## Ti-Mo-Pt compound Ti₄MoPt₃ [P4/mmm, No. 123]
PET-OMat-S (machine-learned potential) results
shear modulus (Hill average): 49.44 GPa
Young's modulus (Hill average): 135.8 GPa
elastic constant C11: 222.4 GPa
elastic constant C12: 184.5 GPa
elastic constant C13: 126.4 GPa
elastic constant C33: 292.9 GPa

## Y4AlIn3O12 [P-1]
MACE-MPA-0 (machine-learned potential) results
shear modulus (Hill average): 66.92 GPa
Young's modulus (Hill average): 175.9 GPa
Poisson's ratio (Hill average): 0.314
longitudinal speed of sound in a polycrystal: 6.418 km/s
transverse speed of sound in a polycrystal: 3.340 km/s
elastic Debye temperature: 476.7 K

## potassium rubidium gold bromide KRb₅Au₂Br₄ [C2/m, No. 12]
PET-MAD-S 1.6 (machine-learned potential) results
shear modulus (Hill average): 7.12 GPa
Young's modulus (Hill average): 17.90 GPa
Poisson's ratio (Hill average): 0.258
longitudinal speed of sound in a polycrystal: 2.336 km/s
transverse speed of sound in a polycrystal: 1.335 km/s
elastic Debye temperature: 128.2 K

## Pt-Fe-Ga compound Pt₄Fe₄Ga [I4/mmm, No. 139]
MACE-MPA-0 (machine-learned potential) results
shear modulus (Hill average): 75.20 GPa
Young's modulus (Hill average): 200.9 GPa
elastic constant C11: 317.3 GPa
elastic constant C12: 135.9 GPa
elastic constant C13: 169.5 GPa
elastic constant C33: 256.9 GPa

## AgSbTe2 [Cmmm]
PET-MAD-S 1.6 (machine-learned potential) results
shear modulus (Hill average): 23.07 GPa
Young's modulus (Hill average): 59.80 GPa
Poisson's ratio (Hill average): 0.296
longitudinal speed of sound in a polycrystal: 3.326 km/s
transverse speed of sound in a polycrystal: 1.790 km/s
elastic Debye temperature: 196.0 K
experimental value: AgSbTe2 (alloy, Fm-3m): longitudinal speed of sound 2.758 km/s (97% dense, ultrasonic pulse-echo), transverse speed of sound 1.629 km/s (97% dense, ultrasonic pulse-echo)

## Au-Cd compound Au₅Cd₄ [I4/mmm, No. 139]
PET-MAD-S 1.6 (machine-learned potential) results
shear modulus (Hill average): 11.31 GPa
Young's modulus (Hill average): 32.61 GPa
elastic constant C11: 107.3 GPa
elastic constant C12: 86.86 GPa
elastic constant C13: 84.16 GPa
elastic constant C33: 112.3 GPa

## Ti-Au-Ag compound TiAu₂Ag₆ [C2/m, No. 12]
MACE-MPA-0 (machine-learned potential) results
shear modulus (Hill average): 25.62 GPa
Young's modulus (Hill average): 70.25 GPa
Poisson's ratio (Hill average): 0.371
longitudinal speed of sound in a polycrystal: 3.326 km/s
transverse speed of sound in a polycrystal: 1.507 km/s
elastic Debye temperature: 193.7 K

## Al₃Se₂S [P3m1, No. 156], P = 3 GPa
r2SCAN+D3(BJ) results
shear modulus (Hill average): 29.22 GPa
Young's modulus (Hill average): 74.46 GPa
elastic constant C11: 125.1 GPa
elastic constant C12: 40.08 GPa
elastic constant C13: 25.84 GPa

## AgEuTeF [P4/nmm, No. 129]
GGA-PBEsol results
shear modulus (Hill average): 23.80 GPa
Young's modulus (Hill average): 62.82 GPa
elastic constant C11: 96.35 GPa
elastic constant C12: 41.32 GPa
elastic constant C13: 46.98 GPa
elastic constant C33: 66.68 GPa

## GdAu2Mg [Fm-3m]
PET-OMat-S (machine-learned potential) results
shear modulus (Hill average): 10.30 GPa
Young's modulus (Hill average): 29.55 GPa
elastic constant C11: 92.88 GPa
elastic constant C12: 66.21 GPa
elastic constant C44: 8.66 GPa
Poisson's ratio (Hill average): 0.434

## WHfO4 [P213]
PET-OMat-S (machine-learned potential) results
shear modulus (Hill average): 25.36 GPa
Young's modulus (Hill average): 27.55 GPa
elastic constant C11: 30.80 GPa
elastic constant C12: -8.20 GPa
elastic constant C44: 30.24 GPa
Poisson's ratio (Hill average): -0.457

## Cd2Zn2Se3Te [C2]
Stillinger-Weber (force field) results
shear modulus (Hill average): 30.12 GPa
Young's modulus (Hill average): 77.48 GPa
Poisson's ratio (Hill average): 0.286
longitudinal speed of sound in a polycrystal: 4.230 km/s
transverse speed of sound in a polycrystal: 2.315 km/s
elastic Debye temperature: 257.5 K